How well do first-principles methods describe ZrSe2 (P-3m1)?

Density
- calculated, DFT-PBE: 4.81 g/cm³
- calculated, PBE+D3(BJ): 5.672 g/cm³
- calculated, vdW-DF-cx: 5.61 g/cm³
- calculated, HSE06+D3: 5.81 g/cm³
- calculated, DFT-HSE06: 4.89 g/cm³
- expt.: 5.47 g/cm³
- expt.: 5.48 g/cm³ (hexagonal)

Direct gap
- calculated, SCAN: 1.22 eV
- calculated, LAK: 1.32 eV
- calculated, vdW-DF2: 1.06 eV
- calculated, HSE06+D3: 1.56 eV
- calculated, MS2: 1.17 eV
- calculated, DFT-r2SCAN: 1.23 eV
- calculated, mBJ: 1.25 eV
- calculated, DFT-HSE06: 1.65 eV
- calculated, DFT-PBE: 1.12 eV
- calculated, vdW-DF-cx: 0.99 eV
- calculated, QSGW with the vertex: 2.14 eV
- calculated, optB88-vdW: 1.03 eV
- calculated, r²SCAN+rVV10: 1.34 eV
- calculated, PBEsol0: 2.25 eV
- expt.: 1.61 eV (smallest direct gap)

Cohesive energy
- calculated, DFT-PBE: 5.17 eV/atom
- expt.: 5.09 eV per atom (heats of formation)